Simulation summary

[DFT-PBEsol] cubic anhydrous calcium sulfate in F-43m, #216, -0.5% uniaxial strain parallel to [001]: V/N = 25.2 Å^3/atom; vs expt.: unstrained CaSO4 (Cmcm): volume = 12.72 Å³/atom (diffraction)
[PET-OMat-S (machine-learned potential)] cubic MnFeCoGa in F-43m, #216: V/N = 11.5 Å^3/atom
[RPBE] CoCuC2 in Amm2: DOS within ~0.2 eV of E_F = 0.682 states/eV per atom, mean Fermi speed = 2.090 10⁵ m/s, spin polarization ratio near the Fermi energy = -25.51 %, max. atomic spin moment m_s = 1.233 μB
[MACE-MPA-0 (machine-learned potential)] Hg3Sb2P4 in P-43m: formation energy per atom = 0.34 eV/atom
[DFT-r2SCAN] rhombohedral Co2ReCrO6 in R3, #146: max. atomic spin moment m_s = 2.980 μB
[TPSS] tetragonal Ca2BiNbO6 in I4/m, #87: direction-averaged hole mass m_h (harmonic mean) = 0.451 m₀
[DFT (LDA)] trigonal Zr2S2SeTe in P3m1, #156: DOS within ~0.2 eV of E_F = 0.575 states/eV per atom
[DFT-r2SCAN] trigonal ordered Ge0.25Si0.75 in P3m1, #156, (0001) biaxial strain, ε = -3% (remark: without LO-TO splitting): highest phonon wavenumber at q = 0 (without LO–TO splitting) = 530 cm^-1; vs expt.: Ge0.25Si0.75 (diamond-type random alloy, Fd-3m): highest zone-centre phonon = 502 cm⁻¹ (film, 300 K, Raman scattering)
[MACE-MPA-0 (machine-learned potential)] perovskite-type GdRh3B, [110], [001] shear strain component = +4.5%: strain energy = 5.120 meV per atom, shearing stress (τ) = 2.402 GPa
[PW91] orthorhombic TiVO4 in Cmmm, #65, -1% uniaxial strain parallel to [001]: calculated band gap = 0.00 eV
[DFT-PBEsol] hafnium(IV) selenide, 2D form: unit cell dimension a = 3.707 Å, mean NN distance = 2.654 Å, thickness excluding van der Waals radii = 3.140 Å
[DFT-PBEsol] Ti5Co11 in P4mm, +0.8% biaxial strain in the (100) plane: V/N = 11.6 Å^3/atom